Simulation summary

β-SnSe (010) surface [Cmcm], outermost layer Sn, subsurface Se, from the bulk band edges | HSE06 | conduction band minimum below the vacuum level 3.86 eV; vs expt.: SnSe (orthorhombic (GeS-type, Pnma)): electron affinity 4.03 eV ((100) face, photoemission plus optical absorption)
Pr5Tl3 (110) surface [I4/mcm], outermost layer half a plane of Pr, subsurface Tl and, on the other side, outermost layer half a plane of Pr, subsurface Pr2Tl2 | r2SCAN | average surface energy 1.02 J/m^2 | average of the principal surface stresses (mean of both faces, tension positive) 0.6 N/m
Sc4SbS3 [P63/mmc] | r2SCAN | atomic volume 19.4 Å³/atom
MgCdZn2Te4 [I-42m], (102) surface, ending in MgCdZn2Te4 over MgCdZn2Te4, from the bulk band edges | r2SCAN+rVV10 | ionization energy 5.59 eV
YSbSe3 [P21/m], interstitial selenium (Se_i) | r2SCAN+rVV10 with HSE06 band edges (remark: further charges may be stable) | (2−/0) level relative to the valence band maximum 0.75 eV | (2−/0) level's depth below the conduction band minimum 0.58 eV
FeCo [Fd-3m], (100) surface, ending in FeCo over FeCo | r2SCAN | work function φ 3.77 eV
Mg2Al2Se5 [P-3m1], Mg on Al's site | DD-RSH-CAM (remark: further charges may be stable) | acceptor ionization energy (1−/0) 0.56 eV | (1−/0) level's depth below the conduction band minimum 2.14 eV
21R-SiC, interstitial silicon (Si_i) | HSE06 (remark: further charges may be stable) | (2+/4+) level relative to the valence band maximum 1.20 eV | (2+/4+) level's depth below the conduction band minimum 1.54 eV